Simulation summary

| Compound | Space group | Functional | Atomic volume [Å3/atom] | experiment |
|---|---|---|---|---|
| Ta$_{2}$Pt$_{3}$ | Cmcm | r2SCAN | 16.3 | - |
| MnNi7 | Im-3m | PBEsol | 10.7 | - |
| Ti$_{3}$Mo$_{5}$ | Pbam | PET-MAD-S 1.6 (machine-learned potential) | 16.0 | - |
| NiFe | R$\bar{3}$m | PBEsol | 10.7 | NiFe (P4/mmm): volume = 11.49 Å³/atom (diffraction) |